Computed values

With GGA-PBEsol, we obtain for a neutral sulfur vacancy (next to 3 Hf) in a sheet of Hf$_{2}$SnS$_{6}$ (27-atom simulation cell) a calculated width of the largest electronic gap close to E$_{F}$ of 1.058 eV and a calculated E$_{gap}$ (HOMO-LUMO) of 0.000 eV.

Calculations on RbMnTe2 (I-4m2) with GGA-PBEsol yield a unit-cell edge length a of 4.305 Å, a unit-cell edge length c of 14.35 Å, a mass per unit volume of 4.939 g/cm³, a ⟨d$_{NN}$⟩ of 2.881 Å and a separation of the closest pair of atoms of 2.605 Å. When RbMnTe2 (I-4m2) is measured, a = 4.539, c = 15.055 Å (single crystal, single-crystal X-ray diffraction).

Calculations on the (010) surface of Mo2C (Pbcn) (9.0 Å film) with LDA (remark: doubtful: it includes the strain energy of another functional's geometry) yield a surface energy σ of 3.51 J/m^2.

With GGA-PBE, we obtain for a (11$\bar{2}$0) slab of rhombohedral Hg$_{2}$AsI (R3m) (slab thickness = 6.7 Å) (remark: doubtful: it includes the strain energy of another functional's geometry) a surface energy σ of 0.03 J/m^2.

Calculations on monoclinic In$_{2}$AlGaP$_{2}$As$_{2}$ (Pm) with RPBE yield a V/N of 25.6 Å³ per atom.

With GGA-PBEsol, we obtain for the (100) surface of AlGa2N3 (Imm2) (6.3 Å film) a CBM depth below vacuum of 3.92 eV.

Calculations on monoclinic CaCd$_{2}$C$_{3}$N$_{6}$ (C2/m) with r²SCAN yield a V/N of 13.7 Å³ per atom.

With r²SCAN, we obtain for chlorine-site oxygen in rhombohedral K$_{2}$ClBr (R$\bar{3}$m) (1-in-7 replacement) a unit-cell edge length a of 4.540 Å, a unit-cell edge length c of 22.04 Å, a mean dopant-site bond length (CN = 6) of 2.993 Å and a per-atom volume change ΔV/V$_{0}$ of -2.179 %.

With GGA-PBEsol, we obtain for monoclinic InGa$_{3}$N$_{3}$As (Cm) a mean interatomic distance between indium and its 2 nearest neighbouring atoms of 2.206 Å and a mean interatomic distance between gallium and its 2 nearest neighbouring atoms of 1.911 Å.

Calculations on titanium-site tungsten in hexagonal TiAl (P$\bar{6}$m2) (1-in-18 replacement) with GGA-PBEsol yield a substitution energy of 0.17 eV.

With GGA-PBE, we obtain for γ-Fe (remark: not the ground state) a V/N of 10.6 Å³ per atom. Experiment gives it a volume of 11.58 Å³/atom (diffraction).

Calculations on neutral antisite aluminum on the phosphorus sublattice (next to 4 Al and 2 Ga) in tetragonal AlGaP$_{2}$ (P4/mmm) (relative to the pure elements, supercell of 32 atoms) with GGA-PBEsol yield a formation enthalpy of 1.32 eV.